| compound | symmetry | theory | average volume per atom [Å3/atom] | lab value |
|---|---|---|---|---|
| Mg₃₀CoTiO₃₂ | P4/mmm | r²SCAN+U | 9.4 | - |
| La6Pt3C | P21/c | r2SCAN | 28.1 | - |
| UICl₂ | Cmcm | r²SCAN+rVV10 | 28.0 | - |
| RbBa₂RuO₅ | Immm | r2SCAN | 17.1 | - |
| NaCdPO4 | Pnma | r2SCAN | 12.7 | NaCdPO4 (Pna21): volume = 12.71 Å³/atom (diffraction) |
| BaCu₂Si₂ | I4/mmm | r2SCAN | 18.9 | - |
| Sc₄PtAu₂Zn | R-3m | r2SCAN | 18.8 | - |
| BaPd₂Sn₅ | Immm | r2SCAN | 26.0 | - |
| NaCm(CO₃)₂ | Pmc2₁ | r2SCAN | 11.4 | - |
| LaPtCuSi₂ | I-4m2 | r2SCAN | 17.7 | - |
| Mg3ZnSn2 | Ibam | r2SCAN | 22.7 | - |
| ScNbPt6 | P4/mmm | r2SCAN | 15.7 | - |
| CdAs₂ (cadmium diarsenide) | P4₁2₁2 | r²SCAN+rVV10 | 27.0 | - |
| PbBi₂NpO₈ | Cmmm | r2SCAN | 16.1 | - |
| Ba₄Ga₄SnSe₁₂ | P-42₁c | r²SCAN+rVV10 | 28.8 | volume = 28.69 Å³/atom (153 K, diffraction) |
| Cs4NaHg3F12 | Im-3m | r2SCAN | 18.8 | - |
| Sr2Pt3AuIn4 | P-4m2 | r2SCAN | 23.9 | - |
| ScAgAl₂ | Pnma | r2SCAN | 17.9 | - |
| MgPd₅Ga₂ | I4/mmm | r2SCAN | 14.8 | - |
| TbRhGe₂ | Immm | r2SCAN | 18.8 | - |
| Co4Ni7Rh | P-1 | r2SCAN | 10.9 | - |
| Zr₄CuAl | I422 | r2SCAN | 19.9 | - |
| LuH₂Br | R-3m | r²SCAN+rVV10 | 14.5 | - |
| K₃Pm₂BiSe₆ | C2/m | r²SCAN+rVV10 | 30.0 | - |
| TiCrIr₆ | P-6m2 | r2SCAN | 14.0 | - |
| SrLaCuSe₂S | Cmcm | r²SCAN+rVV10 | 24.8 | - |
| Sr2Cu3ZnSn4 | P-4m2 | r2SCAN | 22.5 | - |
| CmAs | Fm-3m | r²SCAN+rVV10 | 25.8 | - |
| K₂InSn₂Cl₇ | Imm2 | r²SCAN+rVV10 | 33.5 | - |
| KPu2F11 | Ibam | r²SCAN+U | 19.6 | - |
| CaY3Co | C2/m | r2SCAN | 30.4 | - |
| MgAg2In2 | Pmmn | r2SCAN | 21.4 | - |